r²SCAN+D3(BJ) gives half-Heusler CdLiN (F-43m, #216) a calculated band gap E_g of 0.00 eV.
PET-OMAD-S (machine-learned potential) predicts that pyrite CuS2 (remark: without LO-TO splitting) has a highest optical phonon frequency at Γ of 511 cm⁻¹. When CuS2 (Pa-3) is measured, the highest zone-centre phonon is 512 cm⁻¹ (powder, Raman scattering in a diamond anvil cell).